Computed values

At the HSE06 level, an Ag_{Nb} center in trigonal Mg₃Nb₆O₁₁ in P3̄m1, #164 (1 in 12) shows a computed widest gap near the Fermi level of 0.728 eV and a computed gap between filled and empty levels of 0.728 eV.
At the optB86b-vdW level, triclinic CaSi₂O₅ shows a computed widest gap near the Fermi level of 5.130 eV and a computed gap between filled and empty levels of 5.130 eV.
According to r2SCAN, a Se_{S} center (next to 5 Pb and 1 Sn) in rhombohedral Pb₆SnS₇ in R3̄, #148 (7.14% Se) (remark: doubtful: the cells may differ in a second way, such as a distortion that only some of them made, so their differences needn't come from the stated change) has a computed widest gap near the Fermi level of 0.552 eV and a computed gap between filled and empty levels of 0.552 eV.
According to r2SCAN, a Bi_{Co} center (site 1 of 2) in tavorite LiCoSO₄F (1 in 4) has a computed widest gap near the Fermi level of 0.999 eV and a computed gap between filled and empty levels of 0.000 eV.
According to HSE06, a Br_{Te} center in orthorhombic ordered PbS₀.₇₅Te₀.₂₅ in Amm2, #38 (1 in 4) has a computed widest gap near the Fermi level of 0.552 eV and a computed gap between filled and empty levels of 0.000 eV.
At the HSE06+D3(BJ) level, a Ga_{Si} center in monoclinic SiSSe in C2/m, #12 (1 in 12) shows a computed widest gap near the Fermi level of 2.764 eV, a net spin moment of the cell of 1 μB and a largest spin moment on one atom of 0.131 μB.
At the HSE06 level, Se substituting for S (next to 3 Cu and 1 Si) in Cu2SiS3 in Cm (1 in 18) shows a computed widest gap near the Fermi level of 2.354 eV and a computed gap between filled and empty levels of 2.354 eV. As measured, undoped Cu2SiS3 (Cc) has a band gap of 2.56 eV (powder).
According to r2SCAN, a neutral V_{Sc} center in orthorhombic YSc₂InN₄ in Pmmm, #47 (32-atom cell) (remark: doubtful: the moment doesn't fit the electron count, so bands are partly filled on this k-mesh) has a computed widest gap near the Fermi level of 1.435 eV and a computed gap between filled and empty levels of 0.000 eV.
At the PBEsol level, a Cs_{Ba} center (10-fold site) in hexagonal Ba₄OBr₆ in P6₃mc, #186 (1 in 16) shows a computed widest gap near the Fermi level of 4.425 eV and a computed gap between filled and empty levels of 0.000 eV.
According to HSE06, a S_{O} center (4-fold site) in post-perovskite magnesium metagermanate (1 in 18) has a computed widest gap near the Fermi level of 2.830 eV and a computed gap between filled and empty levels of 2.830 eV. As measured, undoped MgGeO3 (Pbca) has an optical gap of 5.68 eV (polycrystal, 295 K, diffuse reflectance).
According to r2SCAN+rVV10, triclinic K₃Na₃Pt₃SbTe₅ in P1, #1 (far pair) (remark: doubtful) has a computed widest gap near the Fermi level of 0.545 eV.
At the r2SCANh level, a neutral Ba vacancy (site 2 of 2) in Ba2In2O5 in C2/c (36-atom cell) shows a computed widest gap near the Fermi level of 1.258 eV, a computed gap between filled and empty levels of 0.000 eV, a net spin moment of the cell of 2 μB and a largest spin moment on one atom of 0.893 μB. Experimentally, Ba2In2O5 (Ima2) has an optical gap of 2.94 eV (at an unstated temperature, by diffuse reflectance spectroscopy, on a polycrystal).
At the r2SCAN+D4 level, Al substituting for Mg in MgBrAt in C2/m (1 in 12) shows a computed widest gap near the Fermi level of 1.480 eV and a computed gap between filled and empty levels of 0.791 eV.
According to PBEsol, a Sb_{Zr} center (site 2 of 2) in monoclinic Mg₂Zr₃O₈ in C2/m, #12 (1 in 6) has a computed widest gap near the Fermi level of 2.006 eV and a computed gap between filled and empty levels of 0.000 eV.
According to HISS, an Ag_{In} center in rhombohedral IGZO in R3m, #160 (1 in 4) has a computed widest gap near the Fermi level of 2.487 eV, a computed gap between filled and empty levels of 2.487 eV, a net spin moment of the cell of 2 μB and a largest spin moment on one atom of 0.907 μB. When undoped InGaZnO4 (R-3m) is measured, the band gap is 3.5 eV (single crystal).
According to r2SCAN+D3(BJ), Sr substituting for K in KNaHgTe2 in I-4m2 (1 in 9) has a computed widest gap near the Fermi level of 0.438 eV and a computed gap between filled and empty levels of 0.000 eV.
At the OFR2 level, InGaAlP3 in P21 shows a computed widest gap near the Fermi level of 1.557 eV and a computed gap between filled and empty levels of 1.557 eV.
According to HSE06, a neutral Va_{Fe} center in orthorhombic iron vanadate in Imma, #74 (24-atom cell) has a computed widest gap near the Fermi level of 0.711 eV, a computed gap between filled and empty levels of 0.000 eV, a net spin moment of the cell of 4 μB and a largest spin moment on one atom of 3.125 μB. In experiments on undoped FeVO4 (phase I, P-1), the band gap is 2.1 eV.
According to PBE0-1/3, Sc substituting for La in monoclinic LaTaO4 in P21/c (1 in 4) has a computed widest gap near the Fermi level of 6.618 eV and a computed gap between filled and empty levels of 6.618 eV.
At the r2SCAN level, rhombohedral ZnV₂O₄ in R3m, #160 shows a computed widest gap near the Fermi level of 0.545 eV.
At the evGW0@r2SCAN level, a Pt_{Ni} center in orthorhombic Mg₂NiO₄ in Imma, #74 (1 in 4) shows a computed widest gap near the Fermi level of 2.425 eV and a computed gap between filled and empty levels of 2.425 eV.
At the MS1 level, In2MnZr2S6 in C2/m (remark: not the ground state) shows a computed widest gap near the Fermi level of 0.605 eV and a computed gap between filled and empty levels of 0.605 eV.
At the r2SCANh level, a Rb_{Cs} center in tetragonal cesium tetrachloropalladate(II) in P4/mmm, #123 (8.33% Rb) shows a computed widest gap near the Fermi level of 2.987 eV and a computed gap between filled and empty levels of 2.987 eV.
At the HSE12s level, triclinic CdGa₂Se₂Te₂ in P1, #1 shows a computed widest gap near the Fermi level of 2.069 eV and a computed gap between filled and empty levels of 2.069 eV.